Simulation summary

Q: What does MN12-SX give for B1 Ga1 In2 P4 (#1)?
A: The calculated bandgap is 1.13 eV.

Q: What does DFT (r2SCAN) give for Ir5 W1 (#38)?
A: The atomic volume is 14.5 Å³/atom.

Q: What does HSE06+D3(BJ) give for S1 Sc4 Se3 Te2 (#160)?
A: The calculated direct gap Eg,dir is 1.981 eV.

Task: estimate the DFT (r2SCAN) result for Al1 Ga1 Nb2 Zr2 (#74).
Answer: E_f -0.42 eV per atom

Task: estimate the DFT (r2SCAN) result for titanium (#166) (uniaxial [1-100] strain of -0.8%).
Answer: cell parameter along the c axis 21.10 angstrom, ρ_calc 4.591 g/cm^3, average nearest-neighbor distance 2.872 angstrom, shortest bond length from Ti to its first coordination sphere 2.872 angstrom, distance from Ti to its farthest first-shell neighbor 2.937 angstrom and strain averaged over the two transverse directions 0.247 %
In the lab, unstrained Ti (α, hcp, P63/mmc) shows a density of 4.51 g/cm³ (293 K).

Task: estimate the DFT (r2SCAN) result for Cu2 Se2 Te1 Ti1 (#44).
Answer: ρ_calc 5.448 g/cm^3, average nearest-neighbor distance 2.431 angstrom, cell length a 4.060 angstrom, lattice parameter b 11.87 angstrom, cell parameter along the c axis 5.827 angstrom and average distance from the Ti site to its 4 nearest neighbors 2.530 angstrom

Q: What does WC give for Co1 Nb1 Si1 (#216) (with the lattice vectors of MoCoSi)?
A: The max. atomic spin moment ms is 0.000 μ_B.

Task: estimate the DFT (r2SCAN) result for K1 S2 Sc1 (#194).
Answer: effective mass of electrons 0.74 m0

Q: What does r2SCAN+SOC give for Li2 Mg1 S6 Y3 (#12)?
A: The E_f is -2.08 eV per atom.

Q: What does DFT-PBEsol give for TiTaIrCo5 (Pmm2)?
A: The Debye temperature from elastic constants is 493.5 K.

Task: estimate the hybrid DFT (HSE06) result for Fe4 In1 Ti3 (#123).
Answer: calculated bandgap 0.00 eV

Task: estimate the rev-vdW-DF2 result for Ga5 H9 (#107) (under an applied pressure of 1 GPa).
Answer: atomic volume 14.6 Å³/atom

Task: estimate the DFT-PBEsol result for Co1 Mn1 Ru2 (#139) (with the lattice vectors of MnFe2Co) (remark: doubtful).
Answer: average nearest-neighbor distance 2.454 angstrom and average distance from the Ru site to its 12 nearest neighbors 2.461 angstrom

Q: What does DFT (r2SCAN) give for O12 Sn3 Sr1 Ti4 (#38) (uniaxial [010] strain of -0.5%) (remark: doubtful)?
A: The direction-averaged hole mass mh (harmonic mean) is 0.882 m0.

Task: estimate the DFT (r2SCAN) result for V3Cr5 (P4/mmm) (+2% biaxial strain in the (110) plane) (remark: doubtful).
Answer: energy relative to the unstrained structure 10.24 meV/atom

Q: What does hybrid DFT (HSE06) give for Ti4TaCrB4 (P3m1) (on the lattice of Ti4TaCrC4)?
A: The net magnetic moment μ is 0.22 μB/atom.

Task: estimate the SevenNet-l3i5 (machine-learned potential) result for Au7 V1 (#139).
Answer: modulus of rigidity (Hill average) 18.10 GPa, Hill Young's modulus EH 51.98 GPa, elastic tensor component C11 162.3 GPa, elastic tensor component C12 122.7 GPa, elastic tensor component C13 124.3 GPa and elastic tensor component C33 147.6 GPa

Q: What does MACE-MPA-0 (machine-learned potential) give for Be1 Pb1 Se4 Zn2 (#156)?
A: The E_f is -0.58 eV per atom.

Task: estimate the DFT-PBEsol result for B2 K1 O6 Sb1 (#148).
Answer: static dielectric constant 6.7

Task: estimate the hybrid DFT (HSE06) result for O5 S1 W2 (#99) (shear strain of +3.6% between the [001] and [110] directions).
Answer: calculated bandgap 1.65 eV

Q: What does r2SCAN+rVV10 give for Ag2 Br6 Mo1 (#148) (uniaxial [11-20] strain of -0.5%)?
A: The atomic volume is 26.9 Å³/atom.

Task: estimate the rev-vdW-DF2 result for In1 Rh4 Sc2 Zn1 (#166).
Answer: calculated bandgap 0.00 eV

Q: What does RS-DDH give for huanzalaite (magnesium tungsten oxide) (uniaxial [010] strain of -1%)?
A: The calculated direct gap Eg,dir is 5.609 eV.
Experiment gives unstrained MgWO4 (wolframite, monoclinic, P2/c) a band gap of 4.06 eV.

Task: estimate the r2SCANh result for Co1 H6 La1 (#166).
Answer: calculated bandgap 3.19 eV